formula & space group & theory & remark & result & measured \\
\hline
Ge2Si3 & No. 12 & LDA & doubtful: it includes the strain energy of another functional's geometry & formation energy 0.0 eV/atom & - \\
Ca3Au & Pnma & PBE & - & volume 33 Å³/atom & volume 33.03 Å³/atom (diffraction) \\